Calculated properties

Q: What does HSE06 give for the (110) FeCoPt surface (I4mm) (7.6 Å thick layer)?
A: The density of states within about 0.2 eV of the Fermi level is 0.325 states/eV per atom, the spin polarisation near the Fermi level is -41.14 % and the largest spin moment on one atom is 3.481 μB.

Task: estimate the PBEsol result for Zr₃Ir (Pm3̄n).
Answer: volume 19.1 Å³/atom
As measured, Zr3Ir (I-42m) has a volume of 20.59 Å³/atom (diffraction).

Q: What does HSE06 give for the (101̄0) Hf₃Ti₃GeSi₂ surface (P6̄2m) (6.0 Å thick layer)?
A: The work function is 3.98 eV.

Task: estimate the SevenNet-l3i5+D3(BJ) (machine-learned potential) result for Al2CO (I-42d).
Answer: volume 11.2 Å³/atom

Task: estimate the r²SCAN+SOC result for Cl on the S site (next to 2 Mo and 1 V) in a sheet of MoVS₄ (site fraction 1/24).
Answer: density of states within about 0.4 eV of the Fermi level 0.429 states/eV per atom

Task: estimate the PBEsol result for a neutral vacant Ge site (next to 4 Sn) in SnGe (P4̄m2) (supercell of 32 atoms).
Answer: density of states within about 0.4 eV of the Fermi level 0.236 states/eV per atom

Q: What does r2SCAN give for P substituting for Sb in ZnSiSb2 (I-42d) (1 in 32)?
A: The lattice constant a is 6.043 Å, the lattice constant c is 11.89 Å, the mean distance from the doped site to its 4 nearest neighbours is 2.372 Å and the change in volume per atom is -1.115 %.

Q: What does PBEsol give for a (100) film of BaPt2Ga2 (about 9 Å thick)?
A: The density of states within about 0.2 eV of the Fermi level is 0.461 states/eV per atom.

Q: What does rev-vdW-DF2 give for PbZnSe₂ (P6₃mc)?
A: The formation energy is -0.51 eV/atom.

Task: estimate the HSE06 result for Li on the Zn site in Ca₃Cu₂Zn₂Sb₄ (P3̄m1) (site fraction 1/6).
Answer: substitution energy -0.61 eV

Task: estimate the r2SCAN result for Al on the Zn site in Cu₉Zn₂Ge (P4/mmm) (site fraction 1/8).
Answer: substitution energy -0.50 eV

Task: estimate the vdW-DF-C09 result for LaY4Bi4Sb (Immm) (remark: doubtful: it includes the strain energy of another functional's geometry).
Answer: formation energy -1.04 eV/atom

Q: What does r2SCAN give for Ti₃MoIr₂ (Cmmm)?
A: The volume is 15.0 Å³/atom.

Task: estimate the r²SCAN+rVV10+SOC result for Pb on the Al site (site 3 of 4) in ScHf₃Al₈ (P3m1) (site fraction 1/24).
Answer: density of states within about 0.4 eV of the Fermi level 0.366 states/eV per atom

Task: estimate the PBEsol result for a neutral Y vacancy in YSc2S3 (P-3m1) (24-atom cell).
Answer: density of states within about 0.4 eV of the Fermi level 0.426 states/eV per atom

Q: What does PBEsol give for the (101̄0) β-Po surface (5.5 Å thick layer)?
A: The density of states within about 0.2 eV of the Fermi level is 0.506 states/eV per atom.

Task: estimate the MS-PBEl result for S on the Sb site (next to 4 Ga) in Ga₃Al₂P₃Sb₂ (R3m) (site fraction 1/8) (remark: doubtful: it includes the strain energy of another functional's geometry).
Answer: substitution energy -0.13 eV

Q: What does PBEsol give for RbLiZnS₂ (I4̄m2) (remark: doubtful: it relaxed to a cell whose proportions differ from the given one's by over 8%)?
A: The hole mass (harmonic mean over directions) is 0.732 m_e.

Q: What does r2SCAN give for a neutral Rh-on-Al antisite (8-fold site) in RhAl3 (P42/mnm) (32-atom cell)?
A: The mean outward shift of the defect site's first shell of neighbours is -0.116 Å and the largest shift of a host atom is 0.886 Å.

Q: What does WC give for CsKAg₂F₆ (I422) (remark: doubtful: it includes the strain energy of another functional's geometry)?
A: The formation energy is -1.87 eV/atom.

Task: estimate the rVV10 result for a 2D sheet of ZrSn₂S₄Se₂ (C2/m) (1 layer thick).
Answer: cleavage energy 0.36 J/m2

Task: estimate the r2SCAN result for Si substituting for Au in δ-AuSn (P63/mmc) (1 in 16).
Answer: lattice constant a 4.377 Å, lattice constant c 5.543 Å, mean distance from the doped site to its 8 nearest neighbours 2.827 Å and change in volume per atom -0.049 %

Task: estimate the vdW-DF3-opt2 result for the (001) Zr₂O surface (P4₂/mnm) (6.5 Å thick layer).
Answer: density of states within about 0.2 eV of the Fermi level 0.879 states/eV per atom

Task: estimate the BEEF-vdW result for the (112̄0) RbLi₂AcBi₂ surface (P3̄m1) (4.9 Å thick layer).
Answer: ionization potential 3.43 eV